Compound & Space group & System & Functional & Remark & Result & experimental value \\
\hline
pyrochlore Y2Ge2O7 & No. 227 & Al_Ge center, on 1 of 8 sublattice sites & r2SCAN & doubtful & cell spin magnetic moment 0.000 μ_B; largest single-site spin moment (m_max) 0.000 μ_B & - \\
thortveitite-type In2Ge2O7 (110) surface & - & film thickness 15.9 Å & PBEsol & - & ionisation energy 7.21 eV & - \\
Tl4Ga4SeSTe6 & No. 38 & - & PBE & - & V/N 31.0 Å³/atom & - \\
InGa2Sb3 (11-20) surface & No. 156 & film thickness 8.8 Å & HSE06 & - & ionisation energy 4.95 eV & - \\
YScN2 (100) surface & No. 129 & film thickness 10.1 Å & HSE06 & - & CBM depth below vacuum 2.05 eV & - \\
RuNi2Si6 (10-10) surface & No. 164 & film thickness 6.7 Å & BLYP & - & calculated band gap 0.00 eV & - \\
HfTiO4 & Pmn21 & neutral Ti vacancy, 24-atom cell, from the pure elements & PBE & - & formation energy 15.26 eV & - \\
ilmenite NaNbO3 (10-11) surface & - & film thickness 17.9 Å & HSE03 & - & calculated band gap 5.09 eV & bulk NaNbO3 (Pbcm): band gap = 3.48 eV \\
ordered Ga0.75Al0.25N & No. 8 & - & PBEsol & - & formation energy per atom -0.80 eV per atom & - \\
zinc blende GaP (110) surface & - & film thickness 9.7 Å & PBE+D3 & - & calculated minimum direct energy gap 1.712 eV & bulk GaP (F-43m): smallest direct gap = 2.78 eV (298 K, at zone centre) \\
TaC & - & film with its surfaces parallel to the (001) planes, roughly 13 angstroms thick & LDA & - & work function φ 4.14 eV & - \\
TiWCP (11-20) surface & No. 160 & film thickness 6.3 Å & PBEsol & - & N(E) within ~0.2 eV of EF 0.710 states/eV per atom & - \\
beta-Sn3N4 (0001) surface & - & film thickness 3.4 Å & PBE+D3(BJ) & - & ionisation energy 6.07 eV & Sn3N4 (Fd-3m): ionisation energy = 5.9 eV (film) \\
Ti3WCN & Imm2 & - & r2SCAN+SOC & - & N(E) within ~0.4 eV of EF 0.462 states/eV per atom & - \\
Ta2NbGe6 (001) surface & No. 21 & film thickness 13.5 Å & PW91 & doubtful: it includes the strain energy of another functional's geometry & specific surface energy 1.66 J m-2 & - \\
InGa5P3As3 & P31m & - & PBE & - & V/N 23.1 Å³/atom & - \\
SnGeSi2O8 & No. 65 & neutral V_O center (next to 1 O, 2 Si and 1 Sn), simulation box of 24 atoms & PBEsol & - & mean radial shift ⟨Δr⟩ of the defect's first neighbours (negative if inward) -0.217 Å; maximum host-atom displacement 0.804 Å & - \\
In2GaAlP4 & No. 160 & - & PBEsol & - & calculated largest gap near EF 0.651 eV; calculated energy gap between occupied and unoccupied states 0.651 eV & Al0.25Ga0.25In0.5P (alloy, F-43m): band gap = 2.25 eV (disordered alloy, at direct-indirect crossover composition) \\
zinc blende GaN & - & As_N center, on 1 of 27 sublattice sites & r2SCAN & - & cell parameter a 4.542 Å; average bond length at the dopant site (4 nearest neighbors) 2.236 Å; relative change in volume per atom 2.965 % & - \\
Bi3As5 & No. 160 & - & PBE+D3 & - & calculated energy gap between occupied and unoccupied states 0.038 eV & - \\
WMoO6 & Pmn21 & sheet, 2 layers & LDA & - & CBM depth below vacuum 7.50 eV & - \\
TaAs & I41md & (110) surface, 3.6 Å film & PBEsol & - & average nearest-neighbor distance ⟨dNN⟩ 2.545 Å; film thickness (nucleus to nucleus) 3.034 Å; minimum nearest-neighbour distance 2.534 Å & - \\
Sb8Te3Se2S7 & No. 6 & - & LDA & - & calculated band gap 0.51 eV & - \\
TiTaCoAl3 & No. 38 & - & MACE-MPA-0 (machine-learned potential) & - & Voigt–Reuss–Hill shear modulus 60.68 GPa; Hill Young's modulus EH 160.6 GPa; Poisson's ratio (Voigt–Reuss–Hill average) 0.323; polycrystalline longitudinal sound velocity 5.830 km s⁻¹; polycrystalline transverse sound velocity 2.979 km s⁻¹; Debye characteristic temperature from elastic data 403.6 K & - \\
ThCr2Si2-type BaPd2As2 & I4/mmm & - & PBE & - & cell parameter a 4.523 Å; lattice constant c 10.64 Å; crystal density 7.627 g cm⁻³; average nearest-neighbor distance ⟨dNN⟩ 2.769 Å; minimum nearest-neighbour distance 2.589 Å & a = 4.489, c = 10.322 Å (ThCr2Si2-type tetragonal, single crystal, 300 K, powder X-ray diffraction) \\
Na2Te (111) surface & No. 225 & film thickness 16.4 Å & r2SCAN & doubtful: it includes the strain energy of another functional's geometry & specific surface energy 0.21 J m-2 & - \\
BiSbSeTe2 & - & sheet & HSE06 & - & CBM depth below vacuum 4.44 eV & - \\
Sc2InN3 (110) surface & No. 139 & film thickness 4.5 Å & LDA & - & average nearest-neighbor distance ⟨dNN⟩ 2.133 Å; film thickness (nucleus to nucleus) 2.344 Å; minimum nearest-neighbour distance 2.079 Å & - \\
TaWS2Se2 & No. 156 & P_Se center (site 1 of 4), on 1 of 12 sublattice sites & PBE+D3(BJ) & doubtful: the average over energy may be far from the value at the Fermi level itself, and can even change the other way & N(E) within ~0.4 eV of EF 0.362 states/eV per atom & - \\
Si5GeC6 & No. 157 & - & WC & doubtful: it includes the strain energy of another functional's geometry & formation energy per atom 0.15 eV per atom & - \\
Sc3InGaN5 & No. 8 & Mg_Sc center (site 3 of 3), on 1 of 9 sublattice sites & PBEsol & - & substitution energy 3.28 eV & - \\
TlSe (101) surface & No. 140 & film thickness 10.3 Å & PBE & doubtful: the cells may differ in a second way, such as a distortion that only some of them made, so their differences needn't come from the stated change & CBM depth below vacuum 4.33 eV & - \\